Ga$_{5}$AlAs$_{3}$Sb$_{3}$ (P3m1); MACE-MPA-0 (machine-learned potential) (remark: without LO-TO splitting); highest zone-center phonon frequency: 298 cm-1
Ag$_{3}$Cd (Pnnm), (100) biaxial strain, ε = -0.5%; PET-OMat-S (machine-learned potential); energy relative to the unstrained cell: 0.280 meV/atom; mean in-plane stress, positive in tension: -0.486 GPa
CdSiAsCl (P3m1); vdW-DF-C09; volume: 25.2 Å³/atom
Al$_{3}$AsSb$_{2}$ (Cm); DFT (PBE) (remark: doubtful: it includes the strain energy of another functional's geometry); energy relative to the Imm2 order: 7.890 meV/atom
Na4H3F (P4/mmm); PBEsol0; calculated band gap: 5.69 eV
CoPtNi$_{2}$ (C2/m); EAM (force field); volume: 11.6 Å³/atom
SnGe$_{6}$Si (R3m), (11-20) biaxial strain, ε = +2%; WC; volume: 25.3 Å³/atom
HfZrO$_{4}$ (Cmmm), uniaxial strain ∥ [100]: +3%; DFT (PBEsol); static dielectric constant: 35.9; vs measured: Hf0.5Zr0.5O2 (alloy, mixed orthorhombic/tetragonal): static permittivity 61 (298 K, 10 nm ALD film, oxygen-deficient (0.1 s ozone dose), 1 kHz, zero bias, small-signal capacitance)
cubic perovskite CaSnO$_{3}$; DFT (PBE); bulk modulus: 148 GPa; vs measured: CaSnO3 (Pnma): bulk modulus 167.2 GPa (powder, ultrasonic interferometry)
LiMnO$_{2}$ (Fddd), (001) biaxial strain, ε = -2.25%; DFT (PBEsol); net magnetic moment: 0.00 μB/atom
Li$_{2}$CdSiTe$_{4}$ (I-4), +2.25% [100]/[001] shear strain; HSE06 hybrid DFT (remark: doubtful: it includes the strain energy of another functional's geometry); energy relative to the unstrained cell: 0.849 meV/atom
monoclinic HfO$_{2}$, (001) biaxial strain, ε = -3%; HSE06@PBE; calculated band gap: 6.06 eV; vs measured: unstrained HfO2 (P21/c): band gap 5.9 eV